Calculated properties

crystal, symmetry, case, method, remark, result, expt.
HfSi3C4, No. 156, 5 GPa, GFN1-xTB (tight binding), doubtful, hole mass (harmonic mean over directions) 3.583 m_e, -
niobium(V) oxide (Nb2O5), No. 25, -, PBE, -, volume 12.7 Å³/atom, Nb2O5 (C2/c): volume 11.91 Å³/atom (diffraction)
Bi3SbSe3Te3, No. 8, +3% (001) biaxial strain, r²SCAN, -, lattice constant a 21.71 Å; lattice constant b 4.384 Å; lattice constant c 7.274 Å; density 6.671 g/cm³; mean distance to the nearest neighbour 2.947 Å; shortest distance from Se to its first shell of neighbours 2.848 Å, -
ZrGe2Si3N8, No. 5, -, PBEsol, -, elastic Debye temperature 650.0 K, -
GeSi2N4, No. 74, +1.6% (001) biaxial strain, PBEsol, -, longest distance from Ge to its first shell of neighbours 1.982 Å; strain normal to the (001) plane -1.172 %, -
ordered InP0.5Sb0.5, No. 156, "(0001) biaxial strain, ε∥ = +1%, ε⊥ = 0", SCAN, -, density of states within about 0.2 eV of the Fermi level 0.035 states/eV per atom, -
intermetallic Mg6AlSn, No. 187, +0.75% (11-20) biaxial strain, PBE, -, lattice constant a 6.293 Å; lattice constant c 5.194 Å; density 2.735 g/cm³; mean distance to the nearest neighbour 3.092 Å; shortest distance from Mg to its first shell of neighbours 3.062 Å; longest distance from Mg to its first shell of neighbours 3.210 Å, -
bismuth indium gallium oxide (BiInGa2O6), No. 146, [1-100]–[0001] shear strain: +3.6%, PBE, doubtful, hole mass (harmonic mean over directions) 2.146 m_e, -
indium gallium antimonide (In2GaSb3), No. 119, +1% (001) biaxial strain, PET-OMat-S (machine-learned potential), -, volume 34.6 Å³/atom, -
Ti4PtAl7, Pmmm, -, PET-OMat-S (machine-learned potential), -, volume 15.8 Å³/atom, -
ordered Ge0.2Si0.8C, No. 82, "[110] axis strained by -3%, remaining dimensions unchanged", GFN1-xTB (tight binding), -, "hole mass (harmonic mean over directions) 0.733 m_e; energy relative to the unstrained cell 12.31 meV/atom; uniaxial stress, positive in tension -11.69 GPa", -
intermetallic MoCo2, No. 227, -, PBEsol, -, density 10.21 g/cm³; mean distance to the nearest neighbour 2.441 Å; lattice constant a 6.528 Å; mean distance from the Mo site to its 16 nearest neighbours 2.737 Å, -